Computed values

- β′-molybdenum trioxide, +2.25% shear strain between [010] and [001]: PBE0+SOC computed smallest direct gap 3.583 eV [observed: MoO3 (orthorhombic alpha-MoO3, Pnma): smallest direct gap = 3.2 eV (nanostructure, diffuse reflectance spectroscopy)]
- LiPdH in P4/mmm: LDA density of states within about 0.2 eV of the Fermi energy 0.143 states/eV per atom